Computed values

DFT-r2SCAN predicts that LiGaSi2O6 in C2/c has a volume per atom of 10.2 Å³/atom. Experiment gives it a volume of 10.13 Å³/atom (343 K, diffraction). DFT-HSE06 gives Li7O2N in R3m a calculated minimum direct band gap of 1.38 eV, a density of 1.72 g/cc and an energy above the convex hull of competing phases of 110 meV atom⁻¹. DFT-r2SCAN predicts that CeSc4Al5 in R-3m has a formation energy of -0.42 eV per atom. DFT-HSE06 gives KH4F5 in P422 a calculated energy band gap of 9.95 eV. anisotropic Eliashberg theory in PBEsol gives BaAu2Ge2 in I4/mmm a Tc obtained by solving the anisotropic Eliashberg equations of 1.9 K. DFT-PBE gives BaIr2B2 in I4/mmm a calculated energy band gap of 0.00 eV. r2SCAN+rVV10 gives Na2CrBr4 in C2/m a magnetic moment of 0.00 μ_B/atom. a test of r2SCAN+U's magnetic order (no splitting calculated) gives TlFe(SO4)2 in C2/m an average altermagnetic splitting ⟨ΔE⟩ from HSE06 of 0.000 eV. DFT-PBE predicts that CeB3C in P4/mbm has a density of 6.25 g/cc, an energy above the convex hull of competing phases of 119 meV atom⁻¹, a cohesion energy of 6.60 eV per atom and an electronic DOS g(EF) of 0.70 per eV per atom. DFT-r2SCAN gives AgO2 in R-3m a volume per atom of 12.9 Å³/atom. r2SCAN+rVV10 predicts that MgScTa2N5 in Cm has a formation energy of -1.51 eV per atom. DFT-r2SCAN gives NaLaO2 in C2/m a formation energy of -2.87 eV per atom. r2SCAN+rVV10 predicts that TlAl5Cr2O12 in R-3 has a density of 5.12 g/cc, an energy above the convex hull of competing phases of 59 meV atom⁻¹ and a cohesion energy of 5.94 eV per atom. DFT-r2SCAN predicts that Cs2Te5 in Cmcm has a volume per atom of 43.6 Å³/atom. DFT-r2SCAN predicts that VCoGa8 in P4/mmm has a highest magnetic moment on any atom of 1.68 μ_B, a magnetic polarization J of 0.00 T, an absolute spin polarisation at the Fermi level of 0.0 % and an energy change from FM to the most stable non-FM ordering of -54 meV per magnetic atom. r2SCAN+D4 gives Bi3O4I in C2/c a volume per atom of 20.8 Å³/atom. DD-r2SCANH with spin-orbit coupling gives Au4I3Cl in Cmm2 a calculated energy band gap of 2.32 eV. HSEsol predicts that K2AgTaSe4 in Fddd has a formation energy of -1.03 eV per atom. DFT-r2SCAN gives GdAu2 in Imma a G of 16 GPa and a Young's modulus E of 47 GPa. r2SCAN+U predicts that LiVO2F2 in P21 has a volume per atom of 11.3 Å³/atom. r2SCAN linear response, Monte Carlo predicts that La2CrTcO8 in P-1 (transition: Néel) has a Néel temperature from linear-response theory of 95 K. DFT-r2SCAN predicts that K5CuSb2 in P6_3/mmc has a calculated energy band gap of 0.90 eV. DFT-r2SCAN gives Nowotny–Juza LiCdP a density of 4.42 g/cc, an energy above the convex hull of competing phases of -83 meV atom⁻¹ and a cohesion energy of 2.58 eV per atom. DFT-r2SCAN predicts that NaTiF4 in Pbcn has a density of 3.09 g/cc, an energy above the convex hull of competing phases of -24 meV atom⁻¹ and a cohesion energy of 5.02 eV per atom.